Formula  Symmetry  Case  measured  Method  Remark  Result
AgZnInTe<sub>3</sub>  #8  -  -  r2SCAN+rVV10 and r2SCAN  -  maximum e<sub>33</sub> over all directions 0.09 C/m²; largest longitudinal piezoelectric modulus d 1.5 pC/N; largest shear piezoelectric modulus d 2.8 pC/N; magnitude of d<sub>h</sub> 0.6 pC/N; highest longitudinal piezoelectric coefficient g 15.3 mV m/N; largest squared electromechanical coupling coefficient for thickness vibration 0.1 %
alpha-ThSi2-type strontium disilicide  -  hole-type charge carriers  -  HSE06 + spin-orbit coupling  -  Seebeck coefficient at 300 K and a carrier concentration of 1e+18 cm⁻³ -1 μV K⁻¹; Seebeck coefficient at 300 K and a carrier concentration of 1e+19 cm⁻³ -1 μV K⁻¹; Seebeck coefficient at 300 K and a carrier concentration of 1e+20 cm⁻³ -1 μV K⁻¹; Seebeck coefficient at 300 K and a carrier concentration of 1e+21 cm⁻³ 0 μV K⁻¹
Sr5Mn5O13  P4/m  at 600 K  -  r2SCAN+U  -  median mean free path (MFP) of heat-conducting phonons 12 nm; median phonon group velocity (heat-carrying modes) 3.5 km/s; τ<sub>median</sub> of heat-conducting phonons 3.6 ps
Cd<sub>3</sub>Te<sub>2</sub>Se  #9  -  -  HSE06 + spin-orbit coupling  -  thermoelectric power of the undoped crystal at 900 K with density-of-states scattering -688 μV K⁻¹
Ba5P3H  P63/mcm  -  -  r2SCAN+rVV10  has imaginary modes  most negative phonon frequency -23 cm-1; upper limit of the phonon spectrum 644 cm-1
chalcopyrite lithium gallium telluride  -  hole-type charge carriers  -  r2SCAN + spin-orbit coupling  -  Seebeck coefficient at 900 K and a carrier concentration of 1e+18 cm⁻³ 639 μV K⁻¹; Seebeck coefficient at 900 K and a carrier concentration of 1e+19 cm⁻³ 442 μV K⁻¹; Seebeck coefficient at 900 K and a carrier concentration of 1e+20 cm⁻³ 258 μV K⁻¹; Seebeck coefficient at 900 K and a carrier concentration of 1e+21 cm⁻³ 108 μV K⁻¹
Ba<sub>2</sub>(NO<sub>3</sub>)(OH)<sub>3</sub>  #189  -  size of the birefringence = 0.08 (at 589.6 nm, retardation in a polarizing microscope)  DFT-r2SCAN  -  high-frequency dielectric constant ε<sub>∞</sub> 2.75; ε<sub>0</sub> − ε<sub>∞</sub> 6.00; refractive index n 1.66; optical anisotropy Δn 0.048; reflectivity below the band gap 0.061; electronic polarizability α<sub>e</sub> 14.0 Å³ per formula unit
Sn2P2S6  Pc  -  volume = 22.86 Å³/atom (diffraction)  r2SCAN+rVV10  -  atomic volume 23.4 Å3/atom
NH4CdBr3  Pnma  -  -  r2SCAN+rVV10  has imaginary modes  most negative phonon frequency -160 cm-1; upper limit of the phonon spectrum 3443 cm-1; highest LO phonon frequency at Γ 3443 cm-1
SrBiF<sub>5</sub>  #15  -  -  DFT-r2SCAN  has imaginary modes  high-frequency dielectric constant ε<sub>∞</sub> 2.82; refractive index n 1.68; optical anisotropy Δn 0.023; reflectivity below the band gap 0.064; electronic polarizability α<sub>e</sub> 9.11 Å³ per formula unit; maximum polar-mode LO frequency ω<sub>LO</sub> 444 cm-1
BeCN<sub>2</sub>  #122  T = 300 K  -  DFT-r2SCAN  -  median mean free path (MFP) of heat-conducting phonons 44 nm; median phonon group velocity (heat-carrying modes) 4.5 km/s; τ<sub>median</sub> of heat-conducting phonons 9.4 ps
PdGeF<sub>6</sub>  #148  -  -  DFT-HSE06  -  high-frequency dielectric constant ε<sub>∞</sub> 2.44; refractive index n 1.56; optical anisotropy Δn 0.025; reflectivity below the band gap 0.048; electronic polarizability α<sub>e</sub> 7.73 Å³ per formula unit
sodium ferrate(IV)  #2  -  -  r2SCAN+U and HSE06  -  high-frequency dielectric constant ε<sub>∞</sub> 3.06; ε<sub>0</sub> − ε<sub>∞</sub> 4.85; refractive index n 1.75; optical anisotropy Δn 0.162; reflectivity below the band gap 0.074; electronic polarizability α<sub>e</sub> 11.5 Å³ per formula unit
MnTiO<sub>4</sub>  #14  -  -  r2SCAN+U  -  centroid of the Mn-projected phonon DOS 324 cm-1; centroid of the Ti-projected phonon DOS 277 cm-1; centroid of the O-projected phonon DOS 466 cm-1
CuAl<sub>5</sub>Te<sub>8</sub>  #5  -  -  r2SCAN+rVV10 and r2SCAN  -  maximum squared thickness-shear coupling factor 0.1 %; largest thin-film piezoelectric coefficient e<sub>31</sub>,f 0.08 C/m²; maximum harvesting FOM (e<sub>31</sub>,f)²/(ε_0ε_r) 0.08 GPa
ZnSc<sub>2</sub>O<sub>4</sub> spinel  -  T = 300 K  -  DFT-r2SCAN  -  frequency below which phonons contribute 50% of κ<sub>L</sub> in 100 nm grains 103 cm-1; frequency below which phonons contribute 90% of κ<sub>L</sub> in 100 nm grains 245 cm-1
La<sub>2</sub>Ru<sub>3</sub>RhGe<sub>4</sub>  #115  -  -  DFT-r2SCAN  -  high-energy cut-off of the phonon spectrum 36 meV
BaPd3Ag2  P6/mmm  -  -  DFT-r2SCAN  -  electrical resistivity along the a axis at 300 K 20 μΩ-cm; c-axis resistivity at 300 K 9.9 μΩ-cm
CaRh2B2  Fddd  -  -  DFT-r2SCAN  -  upper limit of the phonon spectrum 796 cm-1; centroid of the phonon DOS 312 cm-1; Debye temp. (from avg. phonon frequency) 598 K; width of the widest forbidden frequency range between phonon bands 89 cm-1; vibrational zero-point energy 58.0 meV per atom; mass-specific isochoric heat capacity at 298 K 0.376 kJ/(kg K)
ZrTi<sub>2</sub>O<sub>6</sub>  #8  T = 300 K  -  DFT-r2SCAN  -  percentage ratio of third-order to harmonic forces under classical thermal sampling 14; 4ph percentage of the scattering rate of heat-carrying modes 11; off-diagonal contribution to lattice thermal conductivity in percent 33
Ag2HgGeTe2Se2  C2  -  -  HSE06 + spin-orbit coupling  -  intrinsic σ/τ along the most conductive axis at 300 K 0.00014 ×10¹⁸ per Ω m s; intrinsic σ/τ along the most conductive axis at 600 K 0.032 ×10¹⁸ per Ω m s; intrinsic σ/τ along the most conductive axis at 900 K 0.26 ×10¹⁸ per Ω m s; undoped σ/τ along the second-best conducting axis at 300 K 0.00011 ×10¹⁸ per Ω m s; undoped σ/τ along the second-best conducting axis at 600 K 0.029 ×10¹⁸ per Ω m s; undoped σ/τ along the second-best conducting axis at 900 K 0.25 ×10¹⁸ per Ω m s
K<sub>2</sub>AgVS<sub>4</sub>  #70  hole-type charge carriers  -  r2SCAN + spin-orbit coupling  -  Seebeck coefficient at 300 K and a carrier concentration of 1e+18 cm⁻³ 595 μV K⁻¹; Seebeck coefficient at 300 K and a carrier concentration of 1e+19 cm⁻³ 398 μV K⁻¹; Seebeck coefficient at 300 K and a carrier concentration of 1e+20 cm⁻³ 208 μV K⁻¹; Seebeck coefficient at 300 K and a carrier concentration of 1e+21 cm⁻³ 67 μV K⁻¹
Cs<sub>2</sub>LiAl<sub>3</sub>F<sub>12</sub>  #166  -  volume = 13.71 Å³/atom (diffraction)  DFT-r2SCAN  -  atomic volume 13.6 Å3/atom
double perovskite NaLa<sub>2</sub>TaO<sub>6</sub>  -  hole-type charge carriers  -  HSE06 + spin-orbit coupling  -  Seebeck coefficient at 900 K and a carrier concentration of 1e+18 cm⁻³ 839 μV K⁻¹; Seebeck coefficient at 900 K and a carrier concentration of 1e+19 cm⁻³ 640 μV K⁻¹; Seebeck coefficient at 900 K and a carrier concentration of 1e+20 cm⁻³ 442 μV K⁻¹; Seebeck coefficient at 900 K and a carrier concentration of 1e+21 cm⁻³ 243 μV K⁻¹
Ag2Al2TeS3  C2  holes  -  HSE06 + spin-orbit coupling  -  highest power factor normalised by the relaxation time at 300 K 21 ×10¹⁰ W/(m K² s); highest power factor normalised by the relaxation time at 600 K 26 ×10¹⁰ W/(m K² s); highest power factor normalised by the relaxation time at 900 K 26 ×10¹⁰ W/(m K² s)
Ba<sub>3</sub>MgRhO<sub>6</sub>  #167  -  -  DFT-r2SCAN  -  centroid of the Ba-projected phonon DOS 109 cm-1; centroid of the Mg-projected phonon DOS 272 cm-1; centroid of the Rh-projected phonon DOS 251 cm-1; centroid of the O-projected phonon DOS 360 cm-1
Cu2ZrTeS2  C2/m  holes  -  HSE06 + spin-orbit coupling  -  Seebeck coefficient at 900 K and a carrier concentration of 1e+18 cm⁻³ 315 μV K⁻¹; Seebeck coefficient at 900 K and a carrier concentration of 1e+19 cm⁻³ 331 μV K⁻¹; Seebeck coefficient at 900 K and a carrier concentration of 1e+20 cm⁻³ 145 μV K⁻¹
nickel chromate  #63  -  volume = 11.57 Å³/atom (diffraction)  r2SCAN+U  -  atomic volume 11.6 Å3/atom
Ca<sub>2</sub>NiPt<sub>2</sub>  #71  -  -  PBEsol + spin-orbit coupling  -  electrical resistivity along the a axis at 300 K 14 μΩ-cm; electrical resistivity along the b axis at 300 K 12 μΩ-cm; c-axis resistivity at 300 K 23 μΩ-cm
Ba<sub>3</sub>Fe<sub>2</sub>O<sub>6</sub>  #139  T = 300 K  -  r2SCAN+U  -  frequency ω at which the normalized cumulative κ<sub>L</sub> reaches 50% 55 cm-1; frequency ω at which the normalized cumulative κ<sub>L</sub> reaches 90% 279 cm-1
GeLi2S4Zn  Pc  p-type transport  -  r2SCAN + spin-orbit coupling  -  Seebeck coefficient at 900 K and a carrier concentration of 1e+18 cm⁻³ 760 μV K⁻¹; Seebeck coefficient at 900 K and a carrier concentration of 1e+19 cm⁻³ 562 μV K⁻¹; Seebeck coefficient at 900 K and a carrier concentration of 1e+20 cm⁻³ 365 μV K⁻¹; Seebeck coefficient at 900 K and a carrier concentration of 1e+21 cm⁻³ 180 μV K⁻¹
CuPt-ordered GaAs<sub>0.5</sub>P<sub>0.5</sub>  -  -  -  DFT-r2SCAN  -  max. EO coefficient r<sub>ij</sub> 2.03 pm/V; maximum electro-optic figure of merit n³r 67.6 pm/V; max. EO figure of merit n³r/ε<sub>r</sub> (ε<sub>r</sub> parallel to the field) 5.47 pm/V